DFT results

molybdenum rhenium boride MoReB4 [P-6m2, No. 187] | r2SCAN | cell volume per atom: 9.3 A^3/atom
orthorhombic SiP2 [Pnma] | r2SCAN+rVV10 | cell volume per atom: 20.6 A^3/atom [experimental value: SiP2 (Pa-3): volume 15.36 Å³/atom (diffraction)]
LiCa7Y2BiS4F16 [I4mm, No. 107] | r2SCAN+rVV10 | cell volume per atom: 14.8 A^3/atom
strontium aluminum oxide Sr3Al2O6 [R-3c, No. 167] | HSE06 | cell volume per atom: 15.3 A^3/atom